DFT results

Ga$_4$N$_3$P (I$\bar{4}$2m), C-on-N substitution (C$_\text{N}$) (site 2 of 2), with 16.7% carbon by HSE06 (remark: doubtful: the cells may be in different spin or electronic states, so their differences needn't come from the stated change) -> theoretical largest energy gap near the Fermi level 0.613 eV
MgCdZn$_2$Te$_4$ (Amm2), In-on-Zn substitution (In$_\text{Zn}$), 1-in-8 replacement by HSE06 -> theoretical largest energy gap near the Fermi level 1.524 eV, theoretical ε(lowest unoccupied) − ε(highest occupied) 0.000 eV
karrooite (MgTi2O5) (Cmcm) by HISS -> theoretical largest energy gap near the Fermi level 5.351 eV, theoretical ε(lowest unoccupied) − ε(highest occupied) 5.351 eV; vs measured: band gap = 3.6 eV (298 K)
Hg$_2$ZnSTe$_2$ (Cm) by HSE06 -> theoretical largest energy gap near the Fermi level 0.279 eV, theoretical ε(lowest unoccupied) − ε(highest occupied) 0.279 eV
SnGe$_6$Se$_3$Te$_4$ (Cm), neutral antisite Ge on the Se sublattice (Ge$_\text{Se}$) (site 1 of 3), 56-site supercell by HSE06 -> theoretical largest energy gap near the Fermi level 0.228 eV, theoretical ε(lowest unoccupied) − ε(highest occupied) 0.000 eV
orthorhombic lanthanum indium oxide, S-on-O substitution (S$_\text{O}$) (4-fold site), 1-in-24 replacement by HISS -> theoretical largest energy gap near the Fermi level 4.762 eV, theoretical ε(lowest unoccupied) − ε(highest occupied) 4.762 eV
4H-stannic sulfide by LDA -> theoretical largest energy gap near the Fermi level 0.697 eV, theoretical ε(lowest unoccupied) − ε(highest occupied) 0.697 eV; vs measured: band gap = 2.22 eV (4-layer polytype, optical absorption)
Ga$_4$Al$_2$P$_3$Sb$_3$ (Pm) by r²SCANh+SOC -> theoretical largest energy gap near the Fermi level 0.394 eV, theoretical ε(lowest unoccupied) − ε(highest occupied) 0.394 eV
MgCd$_3$Hg$_2$S$_6$ (Cm), Al-on-Hg substitution (Al$_\text{Hg}$) (site 1 of 2), 1-in-6 replacement by HSE06 -> theoretical largest energy gap near the Fermi level 1.684 eV, theoretical ε(lowest unoccupied) − ε(highest occupied) 0.000 eV
Li$_4$SSe (P4/mmm) by PBEsol+SOC -> theoretical largest energy gap near the Fermi level 2.741 eV, theoretical ε(lowest unoccupied) − ε(highest occupied) 2.741 eV
GaAl$_7$N$_8$ (Fmm2), neutral antisite Ga on the Al sublattice (Ga$_\text{Al}$) (site 3 of 4), 64-site supercell by PBEsol (remark: doubtful: the cell isn't fully relaxed) -> theoretical largest energy gap near the Fermi level 2.865 eV, theoretical ε(lowest unoccupied) − ε(highest occupied) 2.865 eV
Ca$_4$LaB$_3$O$_{10}$ (Cm), S-on-O substitution (S$_\text{O}$) (site 2 of 6), with 3.33% sulfur by r²SCAN+SOC -> theoretical largest energy gap near the Fermi level 4.677 eV, theoretical ε(lowest unoccupied) − ε(highest occupied) 4.677 eV
LiLa$_2$FeO$_6$ (R$\bar{3}$), Au-on-Li substitution (Au$_\text{Li}$), 1-in-4 replacement by SCAN+rVV10 (remark: not the ground state) -> theoretical largest energy gap near the Fermi level 0.502 eV, theoretical ε(lowest unoccupied) − ε(highest occupied) 0.130 eV
Sc$_3$MoO$_6$ (R$\bar{3}$), La-on-Sc substitution (La$_\text{Sc}$), 1-in-12 replacement by r²SCAN -> theoretical largest energy gap near the Fermi level 1.477 eV, theoretical ε(lowest unoccupied) − ε(highest occupied) 1.477 eV
perovskite YGaO3 (Pnma), Cd substituting for Ga, 1 in 8 by DD-PBE0 -> theoretical largest energy gap near the Fermi level 4.257 eV, theoretical ε(lowest unoccupied) − ε(highest occupied) 1.284 eV, total spin magnetic moment of the cell 1 μB, largest atomic spin magnetic moment 0.224 μB
MgCdZnSe$_3$ (P3m1), I-on-Se substitution (I$_\text{Se}$) (next to 1 Cd and 3 Mg), 1-in-12 replacement by LDA -> theoretical largest energy gap near the Fermi level 0.661 eV, theoretical ε(lowest unoccupied) − ε(highest occupied) 0.000 eV